Calculated properties

Within DFT-HSE06, K₂NaSnOF₅ (space group I4mm, #107) is found to have a computed band gap of 4.7 eV.
When SbTaO4 (Pna21) is measured, the band gap is 3.7 eV (powder, diffuse reflectance). SbTaO₄ (space group Cmc2₁, #36) was studied in DFT-HSE06, where its computed band gap equals 3.4 eV.
Within DFT-r2SCAN, CuMoF₆ (space group R3̄, #148) is found to have a net magnetic moment of 0.1 μB per atom.
Sr₂LuBiO₆ (space group C2/m, #12) (-0.8% biaxial strain parallel to (010)) was studied in DFT-r2SCAN, where its mean electron effective mass equals 0.50 electron masses.
Within DFT-PBEsol, ZnIn₂SnSb₄ (space group Amm2, #38) is found to have an energy relative to the I-42m order of 9.735 meV/atom.
Within DFT-PBEsol, BaSrTi2O6 (space group P4mm) (+0.8% biaxial strain in the (001) plane) is found to have a strain normal to the (001) plane of -0.793 %.
Within DFT-r2SCAN, CsCl-type CoSi (space group Pm3̄m, #221) is found to have a net magnetic moment of 0.5 μB per atom.
Zr2Ru3IrSi2Ge (space group Amm2) was studied in WC (remark: doubtful: it includes the strain energy of another functional's geometry), where its formation energy equals -0.7 eV per atom.
Within DFT-PBEsol, LuHgSn₂ (space group P4/nmm, #129) is found to have a volume of 23 Å³ per atom.
YSc₂Ga₂N₅ (space group I4/mmm, #139) was studied in DFT-r2SCAN, where its volume equals 12 Å³ per atom.
Experiment gives Cu2ZnSiTe4 (I-42m) a band gap of 1.47 eV (tetragonal). Within B3LYP, stannite-type Cu₂ZnSiTe₄ (remark: doubtful: the k-points may have missed a band edge, or a crossing of bands) is found to have a computed band gap of 1.5 eV.
Within DFT-r2SCAN, Sc₂PdSi₂ (space group C2/m, #12) (uniaxially strained by +1.2% along [001]) is found to have a longest distance from Pd to its first shell of neighbours of 2.559 Å and a mean transverse strain of -0.278 %.